First-principles data

* SrCu2O2 (space group I41/amd), +0.8% uniaxial strain along [110]: HSE calculated lowest direct bandgap 3.172 eV [measured: unstrained SrCu2O2 (I41/amd): band gap = 3.34 eV (polycrystal, spectroscopic ellipsometry)]
* trigonal LiYTe2 (space group No. 156): HSE calculated lowest direct bandgap 2.955 eV, hole eff. mass (directional harmonic avg.) 0.356 m_0